Calculations on hexagonal GaMnHfC (P-6m2, no. 187) (ferromagnetic order) with r2SCAN yield a N(E) within ~0.2 eV of E_F of 0.446 states/eV per atom, a spin polarisation of the electronic states near the Fermi level of 11.06 % and a largest local spin magnetic moment μ_spin of 2.597 Bohr magnetons.
Calculations on orthorhombic ordered MnS0.5Te0.5 (Pmc2_1, no. 26) (in the Mg2STe lattice) with PBEsol yield a N(E) within ~0.2 eV of E_F of 0.351 states/eV per atom, a spin polarisation of the electronic states near the Fermi level of -69.84 % and a largest local spin magnetic moment μ_spin of 4.269 Bohr magnetons.
With HSE06, we obtain for hexagonal Co3ZrB2 (P6/mmm, no. 191) a N(E) within ~0.2 eV of E_F of 0.344 states/eV per atom.
With revTPSS, we obtain for tetragonal Ni2HfY (P4/mmm, no. 123) a N(E) within ~0.2 eV of E_F of 0.844 states/eV per atom and an average electron speed at the Fermi level of 3.768 10⁵ m/s.
Calculations on hexagonal MoBaSe3 (P6_3/mmc, no. 194) with r2SCAN+SOC yield a N(E) within ~0.2 eV of E_F of 0.404 states/eV per atom, a largest local spin magnetic moment μ_spin of 1.401 Bohr magnetons and a highest atom-resolved orbital moment m_L in absolute value of 0.045 Bohr magnetons.
With LDA, we obtain for cubic ordered Hf0.5Zr0.5Mn2 (F-43m, no. 216) (noncollinear tetrahedral spin configuration) a N(E) within ~0.2 eV of E_F of 1.698 states/eV per atom, a largest local spin magnetic moment μ_spin of 0.000 Bohr magnetons and an energy relative to the ferromagnetically initialized state of 9.601 meV per Mn atom.
With v2-sregTM, we obtain for AlCo3 (Pm-3m) a N(E) within ~0.2 eV of E_F of 0.719 states/eV per atom, an average electron speed at the Fermi level of 2.734 10⁵ m/s, a spin polarisation of the electronic states near the Fermi level of -73.92 % and a largest local spin magnetic moment μ_spin of 1.402 Bohr magnetons.
With PBEsol+SOC, we obtain for tetragonal Pd2Mo3 (I4/mmm, no. 139) a N(E) within ~0.2 eV of E_F of 0.919 states/eV per atom.
Calculations on TiMo2S2Se4 (P3m1) with LDA yield a N(E) within ~0.2 eV of E_F of 0.266 states/eV per atom.
Calculations on FeGaIn (Pmmm) (on the lattice of FeGaAl) with LDA yield a N(E) within ~0.2 eV of E_F of 0.636 states/eV per atom, an average electron speed at the Fermi level of 4.549 10⁵ m/s and a largest local spin magnetic moment μ_spin of 0.000 Bohr magnetons.
With r2SCAN, we obtain for trigonal SnCd2Se3 (P-3m1, no. 164) a N(E) within ~0.2 eV of E_F of 0.078 states/eV per atom.
Calculations on TiPt2S2Se4 (P-3m1) (+2% biaxial strain in the (0001) plane, other dimensions held) with r2SCAN+D3(BJ) yield a N(E) within ~0.2 eV of E_F of 0.265 states/eV per atom, a strain energy per atom of 9.589 meV/atom and an average in-plane stress (tensile positive) of 3.704 GPa.
With rev-vdW-DF2, we obtain for GeSe2 (R-3m) (on the lattice of HfSe2) a N(E) within ~0.2 eV of E_F of 0.594 states/eV per atom and an average electron speed at the Fermi level of 2.788 10⁵ m/s.
With HSE06, we obtain for hexagonal tantalum diphosphide (P6/mmm, no. 191) a N(E) within ~0.2 eV of E_F of 0.498 states/eV per atom and an average electron speed at the Fermi level of 8.736 10⁵ m/s.
Calculations on hexagonal InLiLa (P6_3/mmc, no. 194) with PBEsol yield a N(E) within ~0.2 eV of E_F of 0.778 states/eV per atom.
Calculations on monoclinic MoPt2TeSe5 (Cm, no. 8) with HSE06 yield a N(E) within ~0.2 eV of E_F of 0.122 states/eV per atom.
With rSCAN, we obtain for Ta4VPd (Amm2) a N(E) within ~0.2 eV of E_F of 0.840 states/eV per atom.
Calculations on cubic Zr4B3C (Pm-3m, no. 221) with PBEsol yield a N(E) within ~0.2 eV of E_F of 0.476 states/eV per atom, an isotropic shear modulus μ (Hill approximation) of 107.8 GPa, an E_VRH of 270.6 GPa, a c11 of 405.5 GPa, a c12 of 73.20 GPa and a c44 of 80.16 GPa.
Calculations on epsilon-Fe3Ge with MS2 yield a N(E) within ~0.2 eV of E_F of 0.487 states/eV per atom, a spin polarisation of the electronic states near the Fermi level of -15.17 % and a largest local spin magnetic moment μ_spin of 2.246 Bohr magnetons. Measurements on it find an ordered moment of 2 μB (hexagonal kagome, Mn3Sn type, for Fe).
Calculations on rhombohedral Cu3Ba2 (R-3m, no. 166) with PBEsol yield a N(E) within ~0.2 eV of E_F of 0.489 states/eV per atom.
Calculations on V5C4N (R-3m) (on the lattice of Nb5C4N) with r2SCAN (remark: doubtful) yield a N(E) within ~0.2 eV of E_F of 0.582 states/eV per atom, a spin polarisation of the electronic states near the Fermi level of 38.07 % and a largest local spin magnetic moment μ_spin of 1.308 Bohr magnetons.
Calculations on MoFe3 (Cmcm) with HLE17 (remark: doubtful) yield a N(E) within ~0.2 eV of E_F of 0.933 states/eV per atom, a spin polarisation of the electronic states near the Fermi level of 23.62 % and a largest local spin magnetic moment μ_spin of 2.678 Bohr magnetons.
With PBEsol, we obtain for cubic AlAu2Mg (Fm-3m, no. 225) a N(E) within ~0.2 eV of E_F of 0.258 states/eV per atom, an isotropic shear modulus μ (Hill approximation) of 30.51 GPa, an E_VRH of 84.15 GPa, a c11 of 133.7 GPa, a c12 of 106.8 GPa and a c44 of 52.34 GPa.
Calculations on rhombohedral Cu5Ge (R32, no. 155) (-0.75% uniaxial strain parallel to [11-20]) with HSE06 yield a N(E) within ~0.2 eV of E_F of 0.223 states/eV per atom, a strain energy per atom of 0.092 meV/atom and a tension-positive uniaxial stress of -0.333 GPa.
With r2SCAN, we obtain for orthorhombic Cu3Au4Co (Pmmm, no. 47) a N(E) within ~0.2 eV of E_F of 0.309 states/eV per atom, a spin polarisation of the electronic states near the Fermi level of -20.51 % and a largest local spin magnetic moment μ_spin of 2.161 Bohr magnetons.
Calculations on rhombohedral antimony tritelluride (R-3m, no. 166) ((10-10) biaxial strain, ε = +0.75%) with OFR2 yield a N(E) within ~0.2 eV of E_F of 0.278 states/eV per atom.
Calculations on trigonal SnFe5 (P-3m1, no. 164) with SCAN yield a N(E) within ~0.2 eV of E_F of 0.550 states/eV per atom, a spin polarisation of the electronic states near the Fermi level of -36.96 % and a largest local spin magnetic moment μ_spin of 2.755 Bohr magnetons.
Calculations on tetragonal CaBaSb (P4/nmm, no. 129) with LDA (VWN) yield a N(E) within ~0.2 eV of E_F of 1.619 states/eV per atom.
Calculations on tetragonal RuV5Ge2 (P-4m2, no. 115) (-1.6% uniaxial strain parallel to [100]) with r2SCAN yield a N(E) within ~0.2 eV of E_F of 0.516 states/eV per atom, a strain energy per atom of 3.631 meV/atom and a tension-positive uniaxial stress of -5.598 GPa.
Calculations on trigonal In2Pd2AgAu (P3m1, no. 156) ((0001) biaxial strain, ε = +2%) with TM yield a N(E) within ~0.2 eV of E_F of 0.384 states/eV per atom.
Calculations on Nb5O2 (I4/mmm) with rVV10 yield a N(E) within ~0.2 eV of E_F of 0.670 states/eV per atom, an isotropic shear modulus μ (Hill approximation) of 64.85 GPa, an E_VRH of 175.8 GPa, a c11 of 290.3 GPa, a c12 of 193.5 GPa and a c13 of 127.0 GPa.
With r2SCAN, we obtain for cubic Li3Mg (Pm-3m, no. 221) a N(E) within ~0.2 eV of E_F of 0.443 states/eV per atom.